Calculated properties

With PBE+D3(BJ), we obtain for SnSSe (P-3m1) (-2.4% biaxial strain in the (0001) plane) a calculated VBM–CBM gap of 0.60 eV. When SnSSe (alloy, P-3m1) is measured, the band gap is 1.59 eV (nanostructure, diffuse reflectance). With HSE06@PBE, we obtain for Li2NbBiO6 (lithium niobium bismuth oxide) (R-3) (biaxially strained by +2.4% in the (0001) plane, cell otherwise fixed) a calculated VBM–CBM gap of 2.69 eV. With PBEsol0, we obtain for CdHg3Se4 (cadmium mercury selenide) (P-43m) a calculated VBM–CBM gap of 0.00 eV. With DFT-PBEsol, we obtain for RbOs2O6 (Fd-3m) (-2.25% biaxial strain in the (001) plane, other dimensions held) a calculated VBM–CBM gap of 0.00 eV. Measurements on unstrained RbOs2O6 (Fd-3m) find a band gap of 0 eV (a metal, no gap).